Computed values

Li3Cr2NpS6 (C2/m) by r2SCAN meta-GGA → electron effective mass 2.00 m_e
C12H10N2O7S2Zn2 (P-1) by HSE06 hybrid DFT → calculated least direct gap 3.33 eV, calculated band gap with spin-orbit coupling 3.33 eV
sodium gallium oxide NaGaO2 (R-3m) by r2SCAN meta-GGA → volume 10 Å³/atom [experimental value: NaGaO2 (Pna21): volume = 13.12 Å³/atom (diffraction)]
scandium nickel phosphide Sc12Ni6P (Im-3) by r2SCAN meta-GGA → volume 19 Å³/atom
Ca2Pt2Ga3Ge (Cm) by r2SCAN meta-GGA → absorption of a small sphere in water (400 to 700 nm) 19 μm²/μm³, absorption of a small sphere in water (700 to 1350 nm) 6.1 μm²/μm³
Sr5Zn4In intermetallic (P4/mmm) by r2SCAN meta-GGA → states at the Fermi level per eV per atom of its element (Sr 4d) 0.73, states at the Fermi level per eV per atom of its element (Zn 3d) 0.005, states at the Fermi level per eV per atom of its element (In 5s) 0.049, states at the Fermi level per eV per atom of its element (In 5p) 0.73
NiS2 (P21/c) by r²SCAN+rVV10 → interband ε2 (3 eV) 12, interband ε2 (5 eV) 7.1
Sr4Mg3 intermetallic (I4/mmm) by r2SCAN meta-GGA (remark: metallic, and in good metals electrons carry most of the heat) → bulk over shear modulus 1.59, longitudinal sound speed 3.61 km/s, transverse sound speed 2.11 km/s, mean sound speed 2.34 km/s, Debye temperature 203 K, minimum lattice thermal conductivity 0.37 W/(m K)
C12H19NNiSi (P-1) by r2SCAN meta-GGA → r2SCAN gap without the coupling 2.73 eV
C18H14Cl2PdSe2 (P-1) by r²SCAN+rVV10 → mean Bader charge (Pd) 0.41 e, mean Bader charge (C) -0.07 e, mean Bader charge (H) 0.07 e, mean Bader charge (Se) 0.51 e, mean Bader charge (Cl) -0.58 e
tetragonal PCl5 by r²SCAN+rVV10 → electron effective mass 2.10 m_e
C24H20CdN10O6 (P-1) by r²SCAN+rVV10 → volume 10 Å³/atom
C12H8Br2CuN4Se2 (P-1) by r²SCAN+rVV10 → volume 13 Å³/atom
Fe3Ni2 (Immm) by r2SCAN meta-GGA → width of hyperbolic range 0.00 eV, mean interband ε2 from 800 to 2500 nm 27
lanthanum magnesium manganese selenide La2MgMnSe5 (Cmc21) by r2SCAN meta-GGA → shear modulus 28.6 GPa, Young's modulus 74.5 GPa, Poisson ratio 0.30, density 5.60 g/cm³, hydrostatic bulk modulus 62.2 GPa, universal anisotropy index 0.12
Tl9BiTe6 (I4/m) by r²SCAN+rVV10 → electrons per atom (filled shells, Tl 6s) 1.8, band centre from the valence band top (filled shells, Tl 6s) -5.13 eV, electrons per atom (filled shells, Tl 6p) 1.2, electrons per atom (filled shells, Bi 6s) 2.0, band centre from the valence band top (filled shells, Bi 6s) -10.86 eV, electrons per atom (filled shells, Bi 6p) 2.5